According to DFT-PBEsol, rock-salt TlCl (Fm-3m) (+1% biaxial strain in the (110) plane) has a volume per atom of 32.0 Å^3/atom. Experiment gives unstrained TlCl (Pm-3m) a volume of 29.68 Å³/atom (diffraction).

According to OFR2, Ti3SbO2 (P-3m1, No. 164) has a volume per atom of 12.7 Å^3/atom.

At the DFT-r2SCAN level, Cs2I3BrF2 (I4mm, No. 107) shows a volume per atom of 38.0 Å^3/atom.

According to MACE-MPA-0 (machine-learned potential), L21 MnCo2Al (+0.8% biaxial strain in the (110) plane) has a volume per atom of 11.8 Å^3/atom.

At the DFT-PBEsol level, PbTiAs2O8 (C2/m) shows a volume per atom of 14.0 Å^3/atom.

According to PET-OMat-S (machine-learned potential), V5Pd2 (I4/mmm) has a volume per atom of 14.0 Å^3/atom.

According to DFT-PBEsol, CMn2 (C2/m) (spins 90° spiral) has a volume per atom of 9.3 Å^3/atom.

According to DFT-r2SCAN, Li2AgP (Cmcm, No. 63) has a volume per atom of 16.6 Å^3/atom.

According to MACE-MPA-0+D3(BJ) (machine-learned potential), SrBi2O4 (C2/m) has a volume per atom of 18.3 Å^3/atom.

At the r2SCAN+D3(BJ) level, Ag2HfCl6 (R-3, No. 148) shows a volume per atom of 23.9 Å^3/atom.

According to DFT-r2SCAN, RuNi3Al4 (P4/mmm) has a volume per atom of 12.1 Å^3/atom.

At the DFT (LDA) level, double perovskite Sr2AlTaO6 (Fm-3m) (+1.5% biaxial strain in the (110) plane) shows a volume per atom of 11.7 Å^3/atom.